Compound  Symmetry  Theory  Remark  ΔHf [eV atom⁻¹]  experimental value
Pt5Ni4Au  P4/mmm  BEEF-vdW  doubtful: it includes the strain energy of another functional's geometry  -0.02  -
CoFe₃Hf₄  Pmmm  PBEsol  -  -0.38  -
moncheite (platinum ditelluride)  -  RPA@r2SCAN  -  -0.41  formation enthalpy -81 kJ/mol (powder, 298.15 K, calorimetry)
HgLaPb  P6₃mc  PET-MAD-S 1.6 (machine-learned potential)  doubtful: it relaxed to a cell whose proportions differ from the given one's by over 8%  -0.57  -
MgS₅Sr₄  I4/mmm  r2SCAN  -  -2.22  -
BGaZr₄  P4/mcc  rSCAN  doubtful: it includes the strain energy of another functional's geometry  -0.43  -
Cu3GeS4  Pmn21  PBEsol  -  -0.37  -
B₃Cr₂  Cmcm  r2SCAN  -  -0.33  -
Al₅As₂Sb₃  C2  LDA  -  -0.27  -
CoNiSi₂Zr₂  C2/m  PET-OMat-S (machine-learned potential)  -  -0.82  -
S₇SeSn₂Zr₂  P3m1  PET-OMat-S+D3(BJ) (machine-learned potential)  -  -1.07  -
B₄InP₃Sb₂  R3m  rev-vdW-DF2  -  0.18  -
C₇H₇NO₂Se₄  P2₁/c  r2SCAN+rVV10  doubtful: it includes the strain energy of another functional's geometry  -0.10  -
BIn₂N₃  P3m1  PET-OMat-S (machine-learned potential)  -  0.21  -
CaCl₆NaSb  P312  PBEsol  -  -1.64  -
HfInN₄Zr₄  Cm  PBEsol  -  -1.02  -
MgCu4P2  R-3m  SevenNet-0 (machine-learned potential)  -  -0.20  -
Nb5TaC3N3  P3m1  HSE06  doubtful: it includes the strain energy of another functional's geometry  -0.81  -
AlInPSb  P3m1  r2SCAN  -  -0.33  -
CaO₇Ti₂Zr  C2  PBEsol  -  -3.23  CaO7Ti2Zr (zirconolite, C2/c): formation enthalpy -3713.8 kJ/mol (298.15 K, oxide melt solution calorimetry)
Mg3ZnS4  P-43m  HSE06  -  -1.39  -
Sn₂TaTe₈Zr  P2/m  LDA  doubtful: it includes the strain energy of another functional's geometry  -0.31  -
As₂Bi₄Se₃  P3̄m1  MACE-MPA-0+D3(BJ) (machine-learned potential)  -  -0.23  -
TiSn2S3Se3  R3  LDA  doubtful: it includes the strain energy of another functional's geometry  -0.63  -